Computed values

Experimentally, unstrained NdMn2Si2 (I4/mmm) has a = 3.998, c = 10.51 Å (diffraction). PBEsol predicts that NdMn2Si2 (I4/mmm) (+0.75% uniaxial strain along [110]) has a length of lattice vector a of 3.889 Å, a c of 10.42 Å, a density of 6.543 g/cm^3, a ⟨d<sub>NN</sub>⟩ of 2.483 Å, a smallest first-neighbour distance of neodymium of 3.028 Å and a maximum first-shell bond length around neodymium of 3.250 Å. PBEsol gives Ge₂Sb₂SeSTe₃ (#8) (under 2 GPa) a volume per atom of 27 Å³/atom. PBEsol predicts that RbCa2AsSe (I-4m2) has a CBM effective mass of 0.25 m0. LDA predicts that AlGeSiO6 (P2) has a formation energy of -2.4 eV/atom. SevenNet-0 (machine-learned potential) gives WMoO<sub>6</sub> (P2<sub>1</sub>/m) (remark: without LO-TO splitting) an ω<sub>max</sub>(Γ) of 969 cm⁻¹. PBE predicts that rocksalt BaSe (Fm-3m) (+2.4% biaxial strain in the (001) plane, other dimensions held) has an energy difference ΔE with respect to the unstrained lattice of 10.55 meV/atom and a mean in-plane stress (negative in compression) of 1.918 GPa. As measured, unstrained Mg2Ge (Fm-3m) has a Debye temperature of 492 K (from elastic constants measured by sound velocities at 80-300 K). LDA gives Mg2Ge (Fm-3m) (on the lattice of Mg2Sn) a Poisson's ratio ν<sub>H</sub> in the Hill approximation of 0.081, a polycrystalline longitudinal sound velocity of 5.116 km/s, a transverse sound velocity v<sub>t</sub> of the polycrystalline aggregate of 3.454 km/s and a Debye temperature from elastic wave velocities of 384.1 K. PBE predicts that TaSbO<sub>5</sub> (P2/m) has a volume per atom of 14 Å³/atom. Experimentally, Bi2Se3 (R-3m) has a formation enthalpy of -140.2 kJ/mol (298 K). PET-OMat-S+D3(BJ) (machine-learned potential) predicts that α-Bi<sub>2</sub>Se<sub>3</sub> has a formation energy of -0.4 eV/atom. WC gives BaSrZr<sub>2</sub>O<sub>6</sub> (P4/mmm) (P4/mmm order with 33% unlike pairs) (remark: doubtful: it includes the strain energy of another functional's geometry) a total energy with respect to the Fm-3m-ordered phase of -3.387 meV/atom. Measurements on unstrained TiFe2Sn (Fm-3m) find a volume of 14.01 Å³/atom (diffraction). PBEsol gives full-Heusler TiFe<sub>2</sub>Sn (-1% biaxial strain in the (001) plane) a volume per atom of 13 Å³/atom. PET-MAD-S 1.6+D3(BJ) (machine-learned potential) gives Al<sub>2</sub>NP (P3m1) a K<sub>0</sub> of 128 GPa.